According to SOGGA, SnTa₂ in I4/mmm has a calculated bandgap energy of 0.00 eV.
At the r2SCAN level, AuGaHgY in F4̄3m (keeping the MgYAuGa lattice) shows a density of states N(E) averaged over approximately EF ± 0.2 eV of 0.358 states/eV per atom.
At the optB86b-vdW level, Ag₃La₂Pt₄Zn in C222 (biaxially strained by +1% in the (100) plane) shows a density of states N(E) averaged over approximately EF ± 0.2 eV of 0.363 states/eV per atom.
At the LDA level, Al₂LaNi₂Sc in P3̄m1 shows an atomic volume of 17.8 Å^3/atom.
At the v2-sregTM level, AgFe₂Pd₃ in P4/mmm shows a calculated bandgap energy of 0.00 eV.
According to mBEEF, N₂Sc₂Zr in Immm has a density of states N(E) averaged over approximately EF ± 0.2 eV of 0.496 states/eV per atom.
According to PET-MAD-S 1.6 (machine-learned potential), Al₄NbZr in F4̄3m has a heat of formation of -0.50 eV per atom.
According to SevenNet-0 (machine-learned potential), InNb₆Ti in Pm3̄ has a frequency of the lowest Γ-point optical mode (negative values denote imaginary frequencies) of 103.5 cm^-1.
According to rVV10, HfSeTe in P3m1 has an atomic volume of 28.6 Å^3/atom.
According to PBEsol, Cd₃Pd in I4/mmm has a density of states N(E) averaged over approximately EF ± 0.2 eV of 0.306 states/eV per atom, a Fermi-surface average of vF of 10.12 10⁵ m/s, an orientationally averaged unscreened plasma frequency of 7.431 eV, an intraband plasma frequency ωp (E ∥ ab) of 7.896 eV, a bare c-axis plasma frequency ωp,c of 6.401 eV and a ρ × λ (directional average) of 10.16 10⁻¹⁶ Ω m².
At the DD-r²SCANH level, Mg2CdZn2Se5 in R3m (+1% biaxial strain in the (0001) plane) shows a calculated bandgap energy of 2.75 eV.
At the r²SCAN+rVV10 level, InGa2Te2Se in Cm shows a heat of formation of -0.47 eV per atom.
At the PBEsol level, BeMgP₄Si₂ in I4̄ shows an incompressibility of 86 GPa.
According to r2SCAN, Ag₂HfLiNaS₄ in P4̄2m (biaxially strained by +2% in the (001) plane) has a frequency of the lowest Γ-point optical mode (negative values denote imaginary frequencies) of 39.38 cm^-1, a ⟨ε∞⟩ of 4.019, a directionally averaged long-wavelength refractive index of 2.005 and a birefringence Δn (ne − no) of -0.182.
According to PBEsol, Al₂GaN₃ in P3̄m1 (pressure: 4 GPa) has a calculated direct gap Eg,dir of 4.054 eV. Measurements on Al2GaN3 (alloy, P63mc) find a band gap of 4.87 eV (film, optical transmittance and reflectance).
At the PET-MAD-S 1.6 (machine-learned potential) level, B₄GaN₄Sb in Imm2 (remark: doubtful: it relaxed to a cell whose proportions differ from the given one's by over 8%) shows an atomic volume of 9.0 Å^3/atom.